First-principles data

Formula  Symmetry  System  Theory  Remark  Result  lab value
Al2TaTi3C2  P3m1, No. 156  Hf(Ti) (site 2 of 3), 1/12 substitution  DFT (PBEsol)  -  energy of substitution 0.26 eV  -
CrAsSe (001)  P213, No. 198  film thickness 12.1 Å  mBEEF  -  maximum atom-resolved spin moment 3.228 Bohr magnetons  -
ZnRh4Zr2Sc (11-20)  R-3m, No. 166  film thickness 9.0 Å  r2SCAN meta-GGA  -  average nearest-neighbor distance 2.659 Å; film thickness measured between the outermost atomic centers 7.138 Å; shortest nearest-neighbor distance 2.576 Å  -
Al7Ag (11-20)  R-3m, No. 166  film thickness 4.3 Å  r2SCAN meta-GGA  -  surface energy σ 1.05 J m-2  -
Al7Ti3  P-1, No. 2  -  PBEsol+DMFT  -  maximum long-time d-shell magnetic moment in the paramagnetic phase 0.134 Bohr magnetons; maximum short-time (τ = 0) d-shell moment 1.653 Bohr magnetons  -
Zn5CdS6  R3, No. 146  neutral Li(i), 24-atom supercell, elemental reference states  HSE06 hybrid DFT  doubtful: it includes the strain energy of another functional's geometry  formation energy 1.35 eV  -
ordered In0.5Ga0.5P (010)  Cm, No. 8  film thickness 10.0 Å  HISS  -  theoretical direct gap E_g,dir 2.332 eV  bulk In0.5Ga0.5P (alloy, F-43m): band gap = 1.9 eV (295 K)
MgTiO3 (magnesium titanate)  P-1, No. 2  -  r2SCAN meta-GGA  -  conduction-band effective mass 2.56 m_e  -
MnSnSb2O8  Cmmm  -  WC  not the ground state  DOS near E_F (about ±0.4 eV) 0.165 states/eV per atom; spin polarisation in the vicinity of the Fermi level 79.94 %; maximum atom-resolved spin moment 4.285 Bohr magnetons  -
Pd3MoHf4  P4/mmm, No. 123  neutral V(Hf) (8-fold site), 32-atom supercell, elemental reference states  r2SCAN+SOC  doubtful: it includes the strain energy of another functional's geometry  formation energy 1.69 eV  -
Cd4Mg3S6Se  Cm, No. 8  In(Cd) (site 1 of 4), 1/8 substitution  HSE06 hybrid DFT  -  energy of substitution 1.36 eV  -
ordered Al2.5Ga0.5NAs2  Cm, No. 8  -  r2SCAN meta-GGA  -  formation enthalpy -0.52 eV/atom  -
CdHg3O4  Pm  -  rev-vdW-DF2  -  atomic volume 15.8 Å³ per atom  -
Ba2Sn3S8  C2/m  neutral Sn vacancy (site 2 of 2), 26-atom cell, from the pure elements  DFT (PBEsol)  -  formation energy 2.14 eV  -
ScZr2Co  -  (100) film, about 9 Å thick (on the ordered crystal's own axes)  HSE06 hybrid DFT  -  theoretical bandgap 0.00 eV  -
Mg3Ge2 (100)  P43212, No. 96  film thickness 5.3 Å  DFT (PBEsol)  -  surface energy σ 0.75 J m-2  -
Rh3Nb2Mg (110)  P4/mmm, No. 123  film thickness 6.2 Å  HISS  doubtful: it includes the strain energy of another functional's geometry  surface energy σ 2.16 J m-2  -
NbTa4C4  I4/m, No. 87  B(C), 1/16 substitution  r2SCAN+rVV10  -  DOS near E_F (about ±0.4 eV) 0.334 states/eV per atom  -
ZnPd2Ti  I4/mmm, No. 139  Nb(Ti), 1/8 substitution  r2SCAN+rVV10  -  energy of substitution 1.27 eV  -
Cu4Tl3NaTe2O12  C2/m, No. 12  -  DFT (PBEsol)  not the ground state  maximum atom-resolved spin moment 0.579 Bohr magnetons  -
D019 InTi3  -  -  PBEsol+DMFT  -  maximum long-time d-shell magnetic moment in the paramagnetic phase 0.240 Bohr magnetons; maximum short-time (τ = 0) d-shell moment 1.693 Bohr magnetons  -
ordered Cd0.5Zn0.5S0.25Te0.75  Pm, No. 6  Al(Zn) (next to 4 Te), 1/8 substitution  r2SCAN meta-GGA  doubtful  energy of substitution 1.10 eV  -
WPt6In  P4/mmm  neutral W vacancy, 32-atom cell, from the pure elements  DFT (PBEsol)  -  formation energy 0.39 eV  -
AlRu4Sc2Mg  P4/mmm, No. 123  Sn(Al), 1/4 substitution  DFT (PBEsol)  -  energy of substitution 0.33 eV  -
Al4GaN2P3 (100)  I-4m2, No. 119  film thickness 7.2 Å  DFT (PBEsol)  -  electron affinity (EA) 4.28 eV  -
Sn3HfS4Se4  Cm, No. 8  atomically thin sheet, 2L  MACE-MPA-0+D3(BJ) (machine-learned potential)  -  cleavage energy E_cl 0.40 J m-2  -
NbTe2Se  Pm, No. 6  -  HSE06+D3(BJ)  doubtful: it includes the strain energy of another functional's geometry  formation enthalpy -0.47 eV/atom  -
Ge2SnCl8  C2/m, No. 12  -  vdW-DF-cx  doubtful  conduction-band effective mass 1.01 m_e  -
Al3Co  P63/mmc, No. 194  neutral Al(Co), 32-atom host supercell  DFT (PBEsol)  -  DOS near E_F (about ±0.4 eV) 0.342 states/eV per atom  -
BiSm2O2  I4/mmm, No. 139  -  HSEsol  -  theoretical bandgap 0.00 eV  -
AlWTi2 (110)  P4/mmm, No. 123  film thickness 9.1 Å  r2SCAN+rVV10  -  DOS near E_F (about ±0.2 eV) 0.913 states/eV per atom  -
ScS  P63/mmc  -  HSE06 hybrid DFT  -  DOS near E_F (about ±0.4 eV) 0.306 states/eV per atom  -